Within r2SCAN meta-GGA, ZrPbSr2O6 [Fm-3m] is found to have a theoretical VBM–CBM gap of 3.16 eV.
Within GW (G₀W₀@PBE), WS2 [P63/mmc] (uniaxial strain ε = -1.5% along [1-100]) is found to have a theoretical VBM–CBM gap of 1.36 eV. In the lab, unstrained WS2 (2H, P63/mmc) shows a band gap of 1.35 eV.
Within r2SCAN meta-GGA, Cr2Nb2CN [P4mm] (-1.5% biaxial strain parallel to (001)) is found to have a theoretical VBM–CBM gap of 0.00 eV.
Within HSE06@PBE, Ge3Si3N8 [Pm] (+0.75% biaxial strain parallel to (001)) is found to have a theoretical VBM–CBM gap of 4.69 eV.